Calculated properties

We ran MS2 on LaAlO3 in C2/m (remark: doubtful: it includes the strain energy of another functional's geometry) and found that its formation energy per atom is -3.35 eV/atom. As measured, La2Al2O6 (R-3c) has a formation enthalpy of -3588 kJ/mol (298 K). We ran optB88-vdW on the (110) facet of cubic K3Sb (17.4 Å slab) and found that its conduction band minimum below the vacuum level is 1.43 eV. When K3Sb (cubic, Fm-3m) is measured, the electron affinity is 0.9 eV (p-type photocathode). When the (10-10) facet of Pb6S5Se in P-3m1 (7.4 Å slab) is calculated with LAK, the computed smallest direct gap is 1.391 eV. We ran DFT-PBE on phosphorus replacing sulfur (PS) in a sheet of TaS2 (substitution level 1/24) and found that its a is 3.344 Å, its distance between the outermost atomic planes is 3.215 Å, its average nearest-neighbor distance at the 3-coordinate dopant site is 2.470 Å and its areal strain based on area per atom is 0.241 %. When CsCl-type YZn is calculated with PET-MAD-S 1.6 (machine-learned potential), the volume per atom is 22.7 Å³ per atom. When it is measured, the volume is 22.56 Å³/atom (diffraction). We ran DFT-PBE on MgGeN2 in P3m1 and found that its bulk modulus B is 127 GPa. We ran optB88-vdW on ordered NbS1.5Se0.5 in P3m1 (remark: doubtful) and found that its density of states within about 0.4 eV of the Fermi energy is 0.696 states/eV per atom. When ordered W0.5Mo0.5STe in P-6m2 (-1.6% biaxial strain in the (0001) plane, indexed on the ordered cell) is calculated with rVV10, the a is 3.344 Å and the lattice parameter c is 13.44 Å. We ran DFT-PBE on the (110) facet of AlAs (6.0 Å slab) and found that its conduction band minimum below the vacuum level is 4.88 eV. Measurements on AlAs (F-43m) find an electron affinity of 3.5 eV (300 K). We ran PET-OMAD-S (machine-learned potential) on Sc2PdCdZn2 in Amm2 and found that its formation energy per atom is -0.48 eV/atom. When the (10-10) surface of wurtzite ZnS in P63mc (13.1 Å film) is calculated with PBE0@PBE, the computed band gap E_g is 4.23 eV. In experiments on bulk ZnS (P63mc), the band gap is 3.87 eV. We ran DFT-PBE on a two-dimensional structure of HfS2 and found that its ionization potential is 6.40 eV.